We ran r²SCAN on orthorhombic ordered In0.5Al0.5N in Pmn2_1 and found that its calculated band gap is 1.49 eV. As measured, In0.5Al0.5N (alloy, wurtzite, P63mc) has an optical gap of 2.56 eV (film, sputtered on sapphire, degenerate n-type 10^20-10^21 cm-3, Burstein-Moss shifted).

We ran GGA-PBE on a 2D sheet of BiSbSe3 and found that its calculated direct gap Eg,dir is 1.079 eV.

When cubic AgNaO in F-43m is calculated with LDA, the E − E(I4/mmm) is 281.1 meV/atom.

When tetragonal Cd2Cu3Co3N2 in P-4m2 (biaxially strained by +0.8% in the (001) plane) is calculated with GGA-PBE, the out-of-plane strain normal to (001) is -0.776 %.

We ran GGA-PBEsol on tetragonal AlFe6PN2 in I-42m and found that its electronic DOS in a window of about ±0.2 eV centered on the Fermi energy is 0.655 states/eV per atom, its spin polarization near EF is 13.64 % and its largest local magnetic moment (spin contribution) is 1.384 μ_B.

We ran GGA-PBE on rhombohedral NiCoSi4 in R-3m (+1.5% [11-20] uniaxial strain) and found that its volume per atom is 13.1 Å3/atom.

When monoclinic HfSnSiO6 in P2 (+3% [010] uniaxial strain) is calculated with GGA-PBEsol (remark: doubtful), the harmonic mean of the directional hole effective masses is 3.040 m_e.

We ran GGA-PBE on cubic NbBaO3 (+0.75% [110] uniaxial strain) and found that its electronic DOS in a window of about ±0.2 eV centered on the Fermi energy is 0.259 states/eV per atom, its strain energy Es is 0.543 meV/atom and its axial stress under uniaxial loading (tensile positive) is 1.595 GPa.

When B2 MgLa in Pm-3m is calculated with r²SCAN (remark: without LO-TO splitting), the highest-frequency Γ mode without LO–TO splitting is 200 cm⁻¹.

When monoclinic AuCdP3 in C2/m is calculated with r²SCAN, the density of states at the Fermi level is 0.190 states/eV per atom.

We ran GGA-PBE on MgZnO2 in Cm (Cm order with 54% unlike pairs) and found that its enthalpy of formation is -2.06 eV per atom.

When paraelectric NbLiO3 (under 5 GPa pressure) is calculated with HSE06@PBE, the calculated band gap is 4.61 eV. As measured, NbLiO3 (R3c) at ambient pressure has an optical gap of 3.81 eV (optical absorption).